First-principles data

r²SCAN predicts that TlSe-type In0.5Ga0.5Te (+3% strain along the [100] axis, no transverse cell relaxation) has a mean distance to the closest neighbouring atom of 2.841 angstrom, a shortest Te–neighbor distance in the first coordination shell of 2.657 angstrom and a d_max from Te to its first coordination shell of 2.657 angstrom.

Measurements on unstrained MgSiN2 (Pna21) find a Debye temperature of 900 K (polycrystal, from elastic constants). PBEsol gives MgSiN2 [No. 8] (same cell size and shape as MgGeN2) a Debye temperature (elastic) of 816.6 K.